Computed values

Compound  Symmetry  Method  Remark  Formation energy [eV/atom]  expt.
RuCo4Cu  C2/m  DFT-PBEsol  doubtful: it includes the strain energy of another functional's geometry  0.17  -
NbW₃Se₈  P6̄m2, #187  DFT (LDA)  doubtful: it includes the strain energy of another functional's geometry  -0.66  -
B2 TiRu  Pm3̄m, #221  DFT-PBE  -  -0.75  formation enthalpy = -154 kJ/mol (calorimetry)
GeSi₃C₆  R3m, #160  DFT-PBE  doubtful: it includes the strain energy of another functional's geometry  0.69  -
ScB₂AlN₄  P4̄2m, #111  SevenNet-l3i5+D3(BJ) (machine-learned potential)  -  -0.93  -
La₂Sc₄InGaN₈  Cmmm, #65  SevenNet-0 (machine-learned potential)  -  -1.17  -
Pb₂TiRuO₆  P4/mmm, #123  MACE-MPA-0 (machine-learned potential)  -  -1.76  -
Y₂AgGa  P4/mmm, #123  LAK  -  -0.45  -